Computed values

r2SCAN+rVV10 run on Al4Pt2Co [R-3m, No. 166] (remark: doubtful: it includes the strain energy of another functional's geometry) finished: formation energy = -0.91 eV per atom
DFT (PBEsol) run on ScKSe2, slab cut parallel to the (11-20) plane, about 14 Å thick (on the ordered crystal's own axes), with Cs for the outermost K finished: ionization energy = 3.62 eV
rMS-RPBEl run on AuPdTi4 [P4/mmm, No. 123] finished: theoretical band gap = 0.00 eV
hybrid DFT (HSE06) run on Sr4AsPClBr [P2/m, No. 10] finished: mean distance from P to its 6 nearest neighbours = 3.000 Å, mean distance from As to its 6 nearest neighbours = 3.052 Å
r2SCAN+D3(BJ) run on Cu4Au [C2/m, No. 12], neutral Va_Cu defect, 30-atom cell, Au-rich finished: formation energy = 1.03 eV
DFT (r2SCAN) run on Bi4Rh2Mg [R-3m, No. 166], (10-11) surface plane, 11.6 Å film (remark: doubtful) finished: density of states within about 0.2 eV of the Fermi level = 0.642 states/eV per atom
r2SCAN+rVV10 run on Sr2RaF6 [I4/mmm, No. 139] finished: electron effective mass = 0.58 electron masses
EV93 run on Bi2OS2 [P4/nmm, No. 129] finished: theoretical band gap = 1.15 eV; vs experiment: optical gap = 0.99 eV (from a Tauc plot that assumes a direct transition, at an unstated temperature, by diffuse reflectance, on a powder)
hybrid DFT (HSE06) run on Pt5Rh4, slab cut parallel to the (110) plane, about 12 Å thick ({100} on the underlying cubic axes), with Ni for the outermost Pt finished: magnetic moment = 1.00 μB per atom
DFT (r2SCAN) run on FeNiB [Pnma] finished: density of states within about 0.4 eV of the Fermi level = 0.426 states/eV per atom, spin polarisation near the Fermi level = -49.11 %, largest spin moment on one atom = 2.606 μB
DFT (PBEsol) run on Ag2O3 [Fdd2, No. 43], (1 1 0) surface plane, 12.1 Å film finished: ionization energy = 6.22 eV
hybrid DFT (HSE06) run on BeNaP [P4/nmm, No. 129], (1 0 0) surface plane, 13.1 Å film finished: theoretical smallest direct gap = 1.998 eV
DFT (r2SCAN) run on Pb3S2Se [C2/c, No. 15] finished: volume = 27.6 Å³ per atom
mBEEF run on ZrLiSe2 [P-3m1, No. 164], (11-20) surface plane, 11.0 Å film finished: work function = 4.45 eV
hybrid DFT (HSE06) run on NiGe [P4/nmm, No. 129] finished: density of states within about 0.2 eV of the Fermi level = 0.238 states/eV per atom, mean Fermi velocity = 7.962 10⁵ m/s
DFT (r2SCAN) run on K5AuBi2 [R-3m], Rb substituting for K (next to 6 Bi and 8 K), 1 in 20 finished: substitution energy = -0.01 eV
DFT (PBEsol) run on MgZn5S3Te3 [P3m1], P substituting for S (next to 4 Zn), 1 in 9 finished: substitution energy = 1.70 eV
DFT (r2SCAN) run on ZrAuAl2 [Cmcm] finished: lattice constant a = 4.106 Å, lattice constant b = 10.28 Å, lattice constant c = 6.730 Å, density = 7.998 g/cm³, mean distance to the nearest neighbour = 2.687 Å, shortest distance between two atoms = 2.594 Å
hybrid DFT (HSE06) run on Li6S2Se [C2/m], O substituting for S, 1 in 8 finished: theoretical widest gap near the Fermi level = 3.995 eV, theoretical gap between filled and empty levels = 3.995 eV
DFT (r2SCAN) run on Pt3Ni5Zr [Imm2, No. 44] (remark: doubtful) finished: energy of mixing from ZrPt8 and ZrNi8 in the I4/mmm structure = -70.09 meV/atom
DFT (r2SCAN) run on Au6Cu2TiZr3 [I4mm, No. 107] finished: density of states within about 0.4 eV of the Fermi level = 0.415 states/eV per atom, spin polarisation near the Fermi level = 22.81 %, largest spin moment on one atom = 0.841 μB, energy of mixing from Zr2CuAu3 and Ti2CuAu3 in the P4mm structure = -3.508 meV/atom
BEEF-vdW run on Pt3Cr5 [Cmmm, No. 65] finished: density of states within about 0.4 eV of the Fermi level = 1.341 states/eV per atom, spin polarisation near the Fermi level = 2.88 %, largest spin moment on one atom = 0.123 μB
DFT (r2SCAN) run on Al2Ir6B [Fm-3m, No. 225], (1 1 1) surface plane, 9.1 Å film finished: mean distance to the nearest neighbour = 2.181 Å, distance between the film's outermost nuclei = 6.709 Å, shortest distance between two atoms = 2.005 Å
DFT (PBEsol) run on PdNbTiHf [P4mm, No. 99] finished: elastic Debye temperature = 292.4 K